1. orthorhombic W2HfN4 in Pmc21, No. 26, (100) facet: r²SCAN IP 2.8 eV
2. rhombohedral PaKO3 in R-3c, No. 167, (01-12) facet: r²SCAN IP 4.4 eV
3. Rb4Na2PdGe2S8 in P-1: rev-vdW-DF2 magnetic moment 0.0 μB per atom
4. orthorhombic NiFe2Si6 in Immm, No. 71: r²SCAN density ρ 4.90 g/cm³, cohesive energy of the solid 4.89 eV per atom, DOS(EF) 0.471 per eV per atom
5. rhombohedral Sn2Mg3 in R-3c, No. 167: r²SCAN cell volume per atom 25 Å³ per atom
6. half-Heusler BiPdLa, (110) facet: r²SCAN surface energy per unit area 1.0 J m-2
7. 3R-molybdenum sulfide selenide in R3m, No. 160: vdW-DF-cx cell volume per atom 19 Å³ per atom
8. rhombohedral IrPdCu5Te7 in R3m, No. 160: r2SCAN+rVV10 cell volume per atom 21 Å³ per atom
9. orthorhombic Ta3GaN6 in Cmc21, No. 36: r2SCANh static dielectric constant ε0 33
10. Na6Cu3Ti2GeO12 in Pc: r2SCAN+U modulus of elasticity in shear 22 GPa, tensile modulus 61 GPa
11. rhombohedral tungsten trioxide in R-3c, No. 167: r²SCAN heat of formation -2.3 eV per atom [measured: WO3 (P21/c): formation enthalpy -201.45 kcal/mol (298 K, yellow form)]
12. rhombohedral Bi6BaO in R-3m, No. 166: r²SCAN cell volume per atom 35 Å³ per atom
13. cubic Al2RuMn in Fm-3m, No. 225: r2SCAN, for the best-conducting or the mean polarisation (remark: above a zero of ε1 at 1.89 eV that is too damped to count) Epl of the lowest plasmon mode (best-conducting or average polarization) 20.07 eV
14. cubic SnSr3O4 in I-43m, No. 217, (510) facet: r²SCAN surface energy per unit area 0.6 J m-2
15. orthorhombic antimony trisulfide in Pnma, No. 62: HSE06+D3 magnetic moment 0.0 μB per atom
16. monoclinic barium pyrocarbonate in Cm, No. 8: HSE cell volume per atom 15 Å³ per atom
17. orthorhombic CoReGd in Imma, No. 74: r²SCAN largest local moment 7.24 Bohr magnetons, magnetization 1.23 T, Fermi-level spin polarization magnitude 28 %, lowest energy among non-FM spin configurations, referenced to FM -104 meV per magnetic atom
18. CsSrI3 in Cmcm: r²SCAN theoretical electronic band gap 4.3 eV
19. hexagonal Mo3IrLiO8 in P63mc, No. 186, temperature: 300: Boltzmann equation in PET-MAD, on a structure that the potential relaxed and DFT didn't mean LTC at 300 K (phonon Boltzmann equation, machine-learned force field) 18.28 W m⁻¹ K⁻¹, maximum directional lattice thermal conductivity κ_lat at T = 300 K (BTE with MLIP force constants) 20.24 W m⁻¹ K⁻¹, min. principal κL (300 K, BTE, MLIP) 14.38 W m⁻¹ K⁻¹, lattice thermal conductivity anisotropy ratio κ_max/κ_min at 300 K (BTE, machine-learned potential) 1.41, mean lattice contribution to the thermal conductivity at 300 K with all elements monoisotopic (Boltzmann equation, machine-learnt potential) 18.89 W m⁻¹ K⁻¹, mean ratio of phonon linewidth to phonon frequency at 300 K from the Boltzmann equation with MLIP force constants 0.57 %
20. tetragonal TiPtO4 in I41md, No. 109: r2SCAN, Reuss's bound at 300 K r2SCAN Reuss-averaged bulk modulus at 300 K 236.2 GPa
21. KAgSe2 in P21/c: r2SCAN+rVV10 density ρ 4.51 g/cm³, cohesive energy of the solid 2.91 eV per atom
22. wurtzite aluminum antimonide, temperature: 900, carriers: electrons, doping: 19: r2SCAN's bands with HSE06's correction to the gap (with spin-orbit coupling) theoretical electronic band gap Eg with SOC included 1.40 eV [measured: AlSb (F-43m): band gap 1.68 eV (27 K)]
23. rhombohedral CuNi3Co3Si14 in R3, No. 146: r²SCAN modulus of elasticity in shear 84 GPa, tensile modulus 218 GPa
24. orthorhombic CuCsGeSe3 in P2221, No. 17, (100) facet: r²SCAN (remark: may be polar) surface energy per unit area 0.4 J m-2